Simulation summary

NaMo(SO4)2 (space group P-3)
functional: r²SCAN+U
magnetisation μ$_{0M}$: 0.23 T

CdSe$_{4}$SnTl$_{2}$ (space group I$\bar{4}$2m, tetragonal)
functional: HSE06 hybrid DFT
theoretical minimum vertical gap between the valence and conduction bands: 1.11 eV
theoretical SOC-corrected band gap: 0.89 eV
theoretical minimum direct band gap with spin-orbit coupling: 0.89 eV
observed: band gap = 1.39 eV (optical)

Au$_{6}$CuPd$_{5}$ (space group Immm, orthorhombic)
functional: r2SCAN meta-GGA
atomic volume: 15.9 Å^3/atom

InY$_{2}$Zn$_{7}$ (space group P$\bar{4}$m2, tetragonal)
functional: r2SCAN meta-GGA
optical reflectivity R at 450 nm: 47 %
optical reflectivity R at 550 nm: 46 %
optical reflectivity R at 633 nm: 48 %
optical reflectivity R at 650 nm: 51 %

PtScZn$_{2}$ (space group Pmmn, orthorhombic)
functional: r2SCAN meta-GGA
mean Sc Bader volume: 10.3 Å3
mean Pt Bader volume: 23.5 Å3
mean Zn Bader volume: 14.3 Å3

Hf$_{2}$NSnZr (space group Cmcm, orthorhombic)
functional: r2SCAN meta-GGA
intraband plasma frequency: 3.53 eV
rms electron group velocity at E$_{F}$: 4.39 ×10⁵ m/s
ρ$_{0}$ × λ: 18.3 ×10⁻¹⁶ Ω m²
lowest plasma frequency ω$_{p}$: 2.26 eV
largest principal value of ω$_{p}$: 4.89 eV
ρ$_{0λ}$ along the best axis: 9.98 ×10⁻¹⁶ Ω m²

Se$_{5}$TeY$_{5}$ (space group C2/m, monoclinic)
functional: r²SCAN+rVV10
minimum Y–Se interatomic distance: 2.81 Å
minimum Y–Te interatomic distance: 2.91 Å

Cu$_{2}$Mn$_{2}$O$_{7}$ (space group C2/c, monoclinic)
functional: r²SCAN+U
energy above the convex hull: 233 meV atom⁻¹
crystallographic density D$_{x}$: 4.29 g/cc

LuNi4Sn (space group F-43m)
functional: r2SCAN meta-GGA
density of states at the Fermi energy including spin-orbit interaction: 0.71 per eV per atom

Ba$_{2}$O$_{6}$PrW (space group C2/m, monoclinic)
functional: r²SCAN+U
hole effective mass m$_{h}$* at 7° from [001]: 2.1 mₑ
hole eff. mass (b direction): 2.3 mₑ
effective mass of holes at 7° to the bc-plane normal: 15 mₑ

CrF$_{6}$Hf (space group I4/mmm, tetragonal)
functional: r²SCAN+U
band gap pressure coefficient: -58.7 meV/GPa
theoretical bandgap volume deformation potential α$_{V}$: 4.00 eV
theoretical hydrostatic deformation potential of the lowest direct gap (dE/d ln V): 3.66 eV
slope of ln(magnetic moment) vs. ln(volume): 0.05
bulk modulus: 68.1 GPa

LaPtSn$_{3}$ (space group P2$_{1}$/m, monoclinic)
functional: r2SCAN meta-GGA
⟨q$_{Bader}$⟩(La): 1.52 e
⟨q$_{Bader}$⟩(Pt): -1.40 e
⟨q$_{Bader}$⟩(Sn): -0.04 e

Sr2Ca2Mg3 (space group Cmmm)
functional: r2SCAN meta-GGA
minimum Ca–Mg interatomic distance: 3.44 Å
minimum Sr–Mg interatomic distance: 3.60 Å

V2I3Br (space group C2/m)
functional: r²SCAN+U+rVV10
theoretical minimum vertical gap between the valence and conduction bands: 2.80 eV
theoretical SOC-corrected band gap: 2.69 eV

C$_{24}$H$_{32}$N$_{10}$NiO$_{10}$ (space group P$\bar{1}$, triclinic)
functional: r²SCAN+rVV10
number of electrons in occupied 2p states per N atom: 3.6
occupied N 2p band center relative to the valence band maximum: -5.42 eV
number of electrons in occupied 1s states per H atom: 0.6
occupied H 1s band center relative to the valence band maximum: -7.28 eV

AsCuSSi (space group R3m, rhombohedral)
functional: r2SCAN meta-GGA
Pugh's ductility index (B/G): 1.86
compressional wave velocity: 5.78 km/s
v$_{t}$: 3.24 km/s
mean sound velocity v$_{m}$: 3.60 km/s
Debye temp.: 402 K
theoretical minimum κ$_{L}$: 0.96 W/mK